DFT results

[GGA-PBEsol] Hf2Ti2NbN5 (space group R3m): density of states within about 0.4 eV of the Fermi level = 0.385 states/eV per atom
[PW91] Co (111) (space group Fm-3m, cubic), 12.0 Å film (remark: doubtful: it includes the strain energy of another functional's geometry): surface energy = 2.04 J/m² [lab value: Co (Fm-3m): mean surface energy 1.95 J/m² (solid-vapour, near melting point)]
[PBE+D3(BJ)] 3R-NbS₂, 2D slab, 2 layers: work function = 6.11 eV
[GGA-PBE] ordered Si₀.₅Ge₀.₅O₂ (space group P6₃mc, hexagonal): density = 2.325 g/cm³, mean distance to the nearest neighbour = 1.645 Å, lattice constant a = 5.501 Å, lattice constant c = 8.979 Å, mean distance from Si to its 4 nearest neighbours = 1.625 Å, mean distance from Ge to its 4 nearest neighbours = 1.743 Å
[r²SCAN] rutile TiO2 (space group P42/mnm), (001) surface, 4.4 Å film: ionization potential = 5.62 eV [lab value: ionisation energy 7.36 eV (single crystal, (001) face, photoelectron spectroscopy)]
[GGA-PBE] AlGa₂P₂Sb (11-20) (space group P3m1, trigonal), 8.0 Å film (remark: doubtful: it includes the strain energy of another functional's geometry): surface energy = 0.52 J/m²
[GGA-PBE] AuGeLu (11-20) (space group P6₃mc, hexagonal), 6.7 Å film: surface energy = 1.22 J/m²
[GGA-PBEsol] AgAuO (space group Cmme, orthorhombic), Au_{Ag}[0] defect, 24-atom cell: mean outward shift of the defect site's first shell of neighbours = -0.089 Å, largest shift of a host atom = 0.166 Å